Simulation summary

At the r²SCAN level, ZnMg2O3 [No. 71] shows a mean atomic volume of 9.4 Å³ per atom.
According to GGA-PBEsol, wurtzite indium monoantimonide has a mean atomic volume of 34.6 Å³ per atom. Experiment gives InSb (F-43m) a volume of 33.98 Å³/atom (diffraction).